Simulation summary

TiO₂-B / DFT (r2SCAN) / shortest distance between two atoms: 1.770 Å
cobalt zirconium silicide (Co₂ZrSi₂) (No. 139), (100) surface, thickness t = 3.7 Å / DFT-PBEsol / work function: 4.7 eV
niobium molybdenum aluminum carbide (NbMoAlC) (No. 187), Cd_Al (next to 6 Al and 6 Nb), Cd doping level: 12.5% / DFT-PBE / density of states within about 0.4 eV of the Fermi level: 0.487 states/eV per atom
rock-salt NaF (No. 225), Hᵢ[0], supercell size: 32 atoms / PW91 / net spin moment of the cell: 1 μB / largest spin moment on one atom: 0.566 μB
hexagonal GaP, (101̄0) surface, thickness t = 9.9 Å / DFT-PBEsol / calculated band gap: 1.3 eV; vs experimental value: GaP (P63mc): band gap 2.19 eV (nanostructure, film, 10 K, photoluminescence excitation)
scandium indium telluride (ScIn₃Te₄), (100) surface slab, ≈8 Å thick, Te → Se substitution at the outermost Te sites / DFT (LDA) / mean distance to the nearest neighbour: 2.809 Å / height between the outermost atoms: 6.737 Å / distance from a replaced site to the nearest atom of the rest of the film: 2.540 Å
Al₃PAs₂ (No. 44), V_Al[0] (next to 3 As and 1 P), 30-atom supercell, referenced to the pure elements / MACE-MPA-0 (machine-learned potential) / defect formation energy: 3.6 eV
titanium iridium oxide (TiIrO₄) (No. 14), (010) surface, thickness t = 4.8 Å / MACE-MPA-0 (machine-learned potential) / surface energy: 1.1 J/m2
sodium lithium sulfide (Na₃LiS₄) (No. 187) / DFT (LDA) (remark: doubtful: it includes the strain energy of another functional's geometry) / energy of formation: -1.0 eV/atom
Ga₅As₄Sb (No. 44), (100) surface, thickness t = 8.2 Å / DFT-PBEsol / mean distance to the nearest neighbour: 2.469 Å / distance between the film's outermost nuclei: 7.085 Å / shortest distance between two atoms: 2.441 Å
quartz (SiO₂) (No. 154), N_O, N doping level: 16.7% / DFT (r2SCAN) / net spin moment of the cell: 1 μB / largest spin moment on one atom: 0.583 μB
Zr₂CO (No. 123) / DFT (r2SCAN) / density of states within about 0.4 eV of the Fermi level: 0.356 states/eV per atom
rock-salt NaBr (Fm-3m), (110) surface, 16.7 Å film / HSE06@PBE / calculated smallest direct gap: 4.818 eV; vs experimental value: bulk NaBr (rock-salt, Fm-3m): band gap 7.5 eV (approximate)
RbCaF3 (Pm-3m), neutral Rb vacancy, 40-atom cell / r2SCAN+D3(BJ)-ATM (remark: doubtful: the cell's symmetry or starting geometry may have kept it from a lower structure) / largest spin moment on one atom: 0.054 μB
palladium cadmium selenide (Pd₅CdSe) (No. 123), Pt_Pd (11-fold site), Pt doping level: 5% / DFT-PBE / density of states within about 0.4 eV of the Fermi level: 0.383 states/eV per atom
niobium tungsten molybdenum sulfide (NbWMo₂S₈) (No. 156) / PBE+D3(BJ) / lattice constant a: 3.186 Å / lattice constant c: 24.00 Å
magnesium zinc cadmium oxide (MgZnCdO₃) (No. 8) / MACE-MPA-0 (machine-learned potential) / bulk modulus: 104 GPa
Ti₂CN (No. 164) / DFT-PBE / volume: 10 Å³/atom
copper nickel oxide (Cu₅NiO₈) (No. 166) / SevenNet-0 (machine-learned potential) / transverse speed of sound in a polycrystal: 1.898 km/s / elastic Debye temperature: 295.6 K
WC-type NbN, (112̄0) surface, thickness t = 8.8 Å / DFT-PBE / work function: 4.1 eV; vs experimental value: NbN (phase not stated): work function 3.92 eV
hafnium zirconium oxide (HfZrO₄) (No. 7), (010) surface, thickness t = 15.7 Å / DFT-PBE / calculated smallest direct gap: 3.798 eV
platinum selenide (PtSe₂), 2D sheet / DFT-PBEsol / ionization energy: 5.7 eV
ZrSn₂GeO₈ (No. 6) / hybrid DFT (HSE06) / calculated band gap: 3.2 eV
iridium platinum silicide (IrPtSi₂) (No. 11), (010) surface, thickness t = 5.3 Å / MACE-MPA-0 (machine-learned potential) / surface energy: 1.8 J/m2
CoNiAs2 (P-3m1), (11-20) surface, 5.4 Å film / vdW-DF-C09 / work function: 4.8 eV
In (No. 139), Cd_In, 1 out of 27 / DFT-PBE / density of states within about 0.4 eV of the Fermi level: 0.411 states/eV per atom
scandium indium aluminum nitride (Sc₃In₂AlN₆) (No. 12), (100) surface, thickness t = 20.3 Å / DFT-PBE / ionization energy: 3.8 eV
Mo2S3Se (C2/m), sheet, 1 layer / r2SCAN+D3(BJ) (remark: doubtful) / ionization energy: 5.8 eV
LaAsO₃ (No. 11), (001) surface, thickness t = 12.1 Å / DFT-PBE / electron affinity: 2.4 eV
CoB (Pnma), (001) surface, 5.8 Å film / DFT-PBE / density of states at the Fermi level: 0.857 states/eV per atom
Li2BrCl (P4/mmm) / DFT-PBE / volume: 19 Å³/atom
ilmenite-type LiAsO₃ (No. 148), F_O, 1 out of 24 / DFT-PBEsol (remark: doubtful) / substitution energy: 0.6 eV